Simulation summary

PBEsol gives substitutional yttrium on the platinum site in tetragonal PtS (1 of 16 replaced) a substitutional energy of -2.60 eV.

WC predicts that HfRu2Si2 (space group I4/mmm) has a calculated band gap of 0.00 eV.

PBEsol gives substitutional sulfur on the oxygen site in zircon-type BiVO4 (1 of 24 replaced) a calculated largest energy gap near the Fermi level of 2.258 eV and a calculated ε(lowest unoccupied) − ε(highest occupied) of 2.258 eV.

r²SCAN+D3(BJ) predicts that a sheet of W2Se3Te (space group Pm) (2 layers) has a cleavage energy of 0.41 J/m2.

HSE06 gives substitutional potassium on the strontium site (15-fold site) in Sr3Cu4Al2 (space group C2/m, No. 12) (1 of 9 replaced) a substitutional energy of 1.23 eV.

r²SCAN predicts that Al substituting for In (next to 4 S) in In6Se3S5 (space group R3m) (1 in 12) has an a-axis lattice constant of 7.891 angstrom, a unit cell dimension c of 19.60 angstrom, a ⟨d⟩ from the doped site to its 4 NNs of 2.326 angstrom and a per-atom volume change ΔV/V0 of -1.261 %.

HSE06 predicts that CsCu5Se3 (100) (space group Pmma, No. 51) (19.8-Å-thick slab) has a calculated smallest valence-to-conduction band gap at the same k-point of 0.803 eV. Experimentally, bulk CsCu5Se3 (Pmma) has a band gap of 1.4 eV (optical absorption).

HSE06 predicts that Pd8SnAs2 (100) (space group P-1, No. 2) (4.5-Å-thick slab) (remark: doubtful: it includes the strain energy of another functional's geometry) has a surface energy of 1.13 J/m2.